## cubic NiO (space group Fm-3m)
r2SCANh results
incompressibility: 222 GPa
experiment: bulk modulus 191 GPa

## EuO (space group Fm-3m)
optB86b-vdW results
incompressibility: 108 GPa
experiment: bulk modulus 92 GPa (single crystal, 78 K, adiabatic)

## wurtzite ZnO (space group P63mc)
r²SCAN results
incompressibility: 150 GPa
experiment: bulk modulus 142.6 GPa (wurtzite, x-ray diffraction under pressure)

## antifluorite Na2S (space group Fm-3m)
r2SCANh results
incompressibility: 31 GPa
experiment: bulk modulus 49.4 GPa (antifluorite, isothermal, literature value used as model input)

## L12 FeNi3 (space group Pm-3m)
B3LYP results
incompressibility: 169 GPa

## YCu2 (space group Imma)
r2SCAN+D4 results
incompressibility: 91 GPa

## hexagonal ReB4 (space group P63/mmc)
r2SCAN, Reuss's bound at 300 K results
incompressibility: 300 GPa

## Nb2SnC MAX phase
vdW-DF-cx results
incompressibility: 176 GPa
experiment: bulk modulus 180 GPa (211 MAX phase, hexagonal, powder, 300 K, high-pressure synchrotron XRD in DAC)

## zinc-blende GaSb
PBE0 results
incompressibility: 55 GPa
experiment: bulk modulus 56.5 GPa

## orthorhombic Sb2S3
BEEF-vdW, Reuss's bound, as under hydrostatic pressure results
incompressibility: 13 GPa
experiment: bulk modulus 27.2 GPa (300 K, synchrotron powder XRD)

## skutterudite LaRu4P12
BEEF-vdW results
incompressibility: 156 GPa
experiment: bulk modulus 172 GPa (powder, high-pressure synchrotron XRD)

## CsCl-type TiNi
revPBE+D3 results
incompressibility: 179 GPa
experiment: bulk modulus 140 GPa (B2)

## tetragonal Mo2N
SCAN results
incompressibility: 328 GPa
experiment: Mo2N (phase not stated): bulk modulus 301 GPa

## hcp Tc
r²SCAN results
incompressibility: 318 GPa
experiment: bulk modulus 278 GPa (hcp, polycrystal, 298 K)

## euclase (BeAlSiO4(OH))
vdW-DF3-opt2 results
incompressibility: 148 GPa
experiment: bulk modulus 159 GPa (euclase, single crystal, isothermal, pressure derivative assumed 4, static compression)

## body-centered cubic Nb, r2SCAN-optimized structure
RPA results
incompressibility: 176 GPa
experiment: bulk modulus 170.3 GPa (bcc)

## CoBr2 (space group P-3m1)
r2SCAN+U+rVV10 results
incompressibility: 26 GPa
experiment: bulk modulus 24.9 GPa

## orthorhombic InVO4 (space group Cmcm)
r2SCAN, Reuss's bound at 300 K results
incompressibility: 80 GPa
experiment: bulk modulus 69 GPa (powder, synchrotron X-ray diffraction in a diamond-anvil cell)

## cubic perovskite KMnF3
r2SCANh results
incompressibility: 73 GPa
experiment: bulk modulus 64 GPa (cubic perovskite, 298 K, Murnaghan equation of state fit, X-ray diffraction under pressure)

## α-NiS (space group P63/mmc)
optB86b-vdW results
incompressibility: 145 GPa
experiment: bulk modulus 156 GPa (NiAs type, diamond-anvil powder XRD)

## Ti2GeC MAX phase (space group P63/mmc)
r2SCAN+rVV10 results
incompressibility: 170 GPa
experiment: bulk modulus 211 GPa (298 K, compression)

## tetragonal spinel Mn3O4
r2SCAN+U, under hydrostatic pressure results
incompressibility: 140 GPa
experiment: bulk modulus 137 GPa (hausmannite, powder, isothermal, K' assumed 4, diamond anvil cell XRD)

## tetragonal Ni3P (space group I-4)
PBE+D3 results
incompressibility: 213 GPa
experiment: bulk modulus 195 GPa (295 K, synchrotron XRD in a diamond anvil cell with neon)

## cubic YbTe (space group Fm-3m)
rev-vdW-DF2 results
incompressibility: 40 GPa
experiment: bulk modulus 46 GPa

## MnSiO3 clinopyroxene
optB86b-vdW, Reuss's bound, as under hydrostatic pressure results
incompressibility: 72 GPa
experiment: bulk modulus 102 GPa (clinopyroxene P21/c)

## CsCl-type TlCl
PBE0 results
incompressibility: 24 GPa
experiment: bulk modulus 23.6 GPa (cubic, single crystal, 293 K, from single-crystal elastic constants)

## SmScO3 (space group Pnma)
vdW-DF2 results
incompressibility: 153 GPa

## altaite (PbTe), at the r2SCAN+rVV10 geometry
RPA results
incompressibility: 46 GPa
experiment: bulk modulus 45.6 GPa (rock salt, 0 K, ultrasonic wave velocity in single crystal)

## cubic FeS2
revTPSS results
incompressibility: 161 GPa
experiment: bulk modulus 147.9 GPa (pyrite, from elastic constants)

## Ni2SiO4 spinel
HSEsol results
incompressibility: 241 GPa
experiment: bulk modulus 214 GPa (γ (spinel), 298 K, isothermal)

## Nb4AlC3 MAX phase
r2SCAN+rVV10 results
incompressibility: 230 GPa

## CoP (space group Pnma)
AM05 results
incompressibility: 226 GPa